Formula & Space group & Case & Theory & Remark & Result & experimental value \\
\hline
monoclinic Ir$_3$Ru & C2/m, monoclinic & neutral ruthenium vacancy, 32-atom simulation cell, Ir-rich chemical potentials & HSE06 hybrid DFT & doubtful: it includes the strain energy of another functional's geometry & formation enthalpy 2.1 eV & - \\
cubic CoMgRuTa & F$\bar{4}$3m, cubic & nickel incorporated on the cobalt sublattice, on 1 of 8 sublattice sites & HSE06 hybrid DFT & - & substitutional energy 0.0 eV & - \\
(001)-oriented orthorhombic CuMg$_5$Rh$_6$ surface & Immm, orthorhombic & film thickness 13.0 Å & r2SCAN meta-GGA & - & work function φ 4.3 eV & - \\
PdAuAgIn & I-4m2 & - & HSE06 hybrid DFT & doubtful: it includes the strain energy of another functional's geometry & E$_f$ -0.4 eV/atom & - \\
trigonal CV$_2$ & P$\bar{3}$m1, trigonal & oxygen incorporated on the carbon sublattice, on 1 of 9 sublattice sites & r2SCAN meta-GGA & - & electronic density of states near the Fermi level (within about 0.4 eV) 0.525 states/eV per atom & - \\
tetragonal CHf$_2$N$_2$Nb & I4mm, tetragonal & - & DFT (PBEsol) & - & elastic stiffness coefficient c$_{33}$ 608.0 GPa; elastic stiffness coefficient c$_{44}$ 137.7 GPa; Hill-averaged Poisson ratio 0.241; longitudinal sound velocity v$_l$ (polycrystalline) 6.606 km s⁻¹; polycrystalline transverse sound velocity 3.857 km s⁻¹; θ$_D$ from elastic constants 566.5 K & - \\
monoclinic Ag$_2$Cu$_7$ & C2/m, monoclinic & neutral copper vacancy (next to 3 Ag and 9 Cu), 27-atom simulation cell & HSE06 hybrid DFT & - & electronic density of states near the Fermi level (within about 0.4 eV) 0.234 states/eV per atom & - \\
(001)-oriented orthorhombic Au$_6$CaLa$_5$ surface & Immm, orthorhombic & film thickness 15.7 Å & MACE-MPA-0 (machine-learned potential) & - & surface formation energy 0.6 J/m2 & - \\
Be2SeTe & I-42d & (110) surface, 5.7 Å film & DFT (PBEsol) & - & surface formation energy 0.6 J/m2 & - \\
In4Se3S & Pm & neutral Se vacancy (site 1 of 3), 32-atom cell & GW (G₀W₀@r2SCAN) & - & calculated maximum gap around the Fermi energy 1.412 eV; calculated E$_{LUMO}$ − E$_{HOMO}$ 1.412 eV & - \\
LaNi2Zn5 & Immm & - & PET-OMat-S (machine-learned potential) & - & compression modulus 80 GPa & - \\
triclinic Pb$_8$S$_5$Se$_5$Sn$_2$ & P$\bar{1}$, triclinic & - & HSE06 hybrid DFT & - & calculated maximum gap around the Fermi energy 0.397 eV; calculated E$_{LUMO}$ − E$_{HOMO}$ 0.397 eV & - \\
(100)-oriented tetragonal La$_3$N$_3$Ni$_2$P$_2$ surface & I4/mmm, tetragonal & film thickness 7.5 Å & r2SCAN meta-GGA & - & surface formation energy 1.5 J/m2 & - \\
Sr3Pd4Sb4 & Immm & neutral Sr vacancy (12-fold site), 33-atom cell & HISS & - & electronic density of states near the Fermi level (within about 0.4 eV) 0.405 states/eV per atom & - \\
tetragonal Cr$_6$MoTi$_4$W & I4/mmm, tetragonal & - & r2SCAN meta-GGA & doubtful: a missing or small moment may come from starting with too little spin, or none & E$_f$ 0.2 eV/atom & - \\
monoclinic BiSb$_3$Se$_6$ & P2$_1$/m, monoclinic & bromine incorporated on the selenium sublattice (site 4 of 6), on 1 of 24 sublattice sites & DFT-LDA & doubtful: it includes the strain energy of another functional's geometry & substitutional energy -0.4 eV & - \\
(110)-oriented orthorhombic CaRhZn surface & Pnma, orthorhombic & film thickness 11.1 Å & HSE06 hybrid DFT & - & electronic density of states near the Fermi level (within about 0.2 eV) 0.342 states/eV per atom & - \\
monoclinic CoPd$_7$ & C2/m, monoclinic & iron incorporated on the cobalt sublattice, on 1 of 4 sublattice sites & r2SCAN+rVV10 & - & electronic density of states near the Fermi level (within about 0.4 eV) 0.993 states/eV per atom; spin polarization near the Fermi level -34.70 %; total spin moment m$_s$ of the cell 20.02 μ_B; largest atomic spin magnetic moment 3.605 μ_B & - \\
epsilon-InSe & - & palladium incorporated on the selenium sublattice (site 1 of 2), on 1 of 16 sublattice sites & HSE06 hybrid DFT & - & calculated maximum gap around the Fermi energy 1.295 eV; calculated E$_{LUMO}$ − E$_{HOMO}$ 1.295 eV & undoped InSe (P-6m2): band gap = 1.31 eV (4 K, near-band-edge photoluminescence peak) \\
BaZnP2O7 & P-1 & Hg substituting for Zn, 1 in 4 & PET-OMat-S+D3(BJ) (machine-learned potential) & doubtful: the cell isn't fully relaxed & substitutional energy 2.6 eV & - \\
tetragonal AlAu$_2$BaGa & P4/nmm, tetragonal & - & DFT (PBEsol) & - & electronic density of states near the Fermi level (within about 0.2 eV) 0.574 states/eV per atom & - \\
tetragonal NPtSbSr$_2$ & P4/mmm, tetragonal & tin incorporated on the antimony sublattice, on 1 of 6 sublattice sites & DFT (PBEsol) & - & electronic density of states near the Fermi level (within about 0.4 eV) 0.350 states/eV per atom & - \\
(100)-oriented tetragonal AgCuIn$_2$S$_4$ surface & I$\bar{4}$2m, tetragonal & film thickness 14.1 Å & r2SCAN meta-GGA & - & electron affinity 5.5 eV & - \\
monoclinic BaO$_8$P$_2$Se & C2/m, monoclinic & - & optB88-vdW & doubtful: it includes the strain energy of another functional's geometry & E$_f$ -2.2 eV/atom & - \\